First-principles data

* Li2ScTlS2Se2 in P1, uniaxially strained by -1.5% along [010]: DD-r2SCANH calculated direct gap Eg,dir 3.324 eV
* InGa5As6 in P31m, uniaxially strained by -1.5% along [11-20]: GGA-PBEsol (remark: without LO-TO splitting) highest-frequency Γ mode without LO–TO splitting 271 cm^-1
* GaBr2I in P63/mmc: MVS direction-averaged hole mass mh (harmonic mean) 1.135 mₑ
* Mg2PbS3 in P-3m1, +2% biaxial strain in the (0001) plane: HSE calculated bandgap energy 2.03 eV
* CuInAl3GaO8 in R3m, biaxial ε∥ = -1.5%, (0001) plane: PET-MAD-S 1.6 (machine-learned potential) lowest optical phonon frequency at Γ (imaginary shown as negative) 74.18 cm^-1
* SrMoIr in P4/nmm: HSE lowest optical phonon frequency at Γ (imaginary shown as negative) 84.46 cm^-1
* InGa2AlSb4 in R3m: PET-MAD-S 1.6 (machine-learned potential) bulk elastic modulus 47 GPa
* RuPtO4 in Cmmm, +2.4% biaxial strain in the (001) plane: HISS average volume per atom 10.7 Å^3/atom
* BaBiAsO6 in P312, in the SrBiAsO6 lattice: GGA-PBEsol (remark: without LO-TO splitting) highest-frequency Γ mode without LO–TO splitting 677 cm^-1
* ZnHfPtPd in F-43m, in the MgHfPtPd lattice: DFT-LDA calculated bandgap energy 0.00 eV
* BaCaNb2O6 in Fm-3m, at p = 7.5 GPa: PET-OMat-S (machine-learned potential) (remark: without LO-TO splitting) highest-frequency Γ mode without LO–TO splitting 830 cm^-1
* InRuAs in P-62m, in the MgRuAs lattice: DFT-LDA electronic DOS in a window of about ±0.2 eV centered on the Fermi energy 0.617 states/eV per atom
* Ir3Ga2B in Pmm2: DFT-LDA (remark: doubtful: it includes the strain energy of another functional's geometry) E_f -0.32 eV/atom
* Li2HgI4 in P-42m: DFT-LDA E_f -1.13 eV/atom
* KAlSe2 in R-3m: GGA-PBEsol static refractive index n(0) averaged over directions 2.469, birefringence n∥ − n⊥ relative to the optic axis -0.322
* Be5CdTe6 in P31m: r²SCAN direction-averaged hole mass mh (harmonic mean) 0.350 mₑ
* WPt3S8 in P-3m1: rev-vdW-DF2 electronic DOS in a window of about ±0.4 eV centered on the Fermi energy 0.176 states/eV per atom
* Ti4S5O in C2: SevenNet-l3i5 (machine-learned potential) (remark: doubtful: the cell and its end members may not have kept one structure) ΔH_mix relative to Ti2O3 (Immm) and Ti2S3 (Immm) 51.12 meV per atom
* MgTlF3 in Pm-3m: GGA-PBEsol calculated direct gap Eg,dir 4.070 eV
* MgZn4STe4 in I-4: r2SCAN+D3(BJ) (remark: without LO-TO splitting) highest-frequency Γ mode without LO–TO splitting 287 cm^-1
* BN in F-43m, +2.4% biaxial strain in the (110) plane: HSE calculated direct gap Eg,dir 9.790 eV [measured: BN (hexagonal (layered), P63/mmc): smallest direct gap 6.42 eV (film, 300 K, photocurrent excitation spectroscopy)]
* MnAlSi in Pnma: SCAN (remark: doubtful: it includes the strain energy of another functional's geometry) E_f -0.32 eV/atom
* MoRuAg in I4mm: r²SCAN electronic DOS in a window of about ±0.2 eV centered on the Fermi energy 0.742 states/eV per atom, avg. Fermi velocity vF 4.176 10⁵ m/s
* BaSrPd2As2 in P-3m1: r2SCAN+SOC electronic DOS in a window of about ±0.2 eV centered on the Fermi energy 0.676 states/eV per atom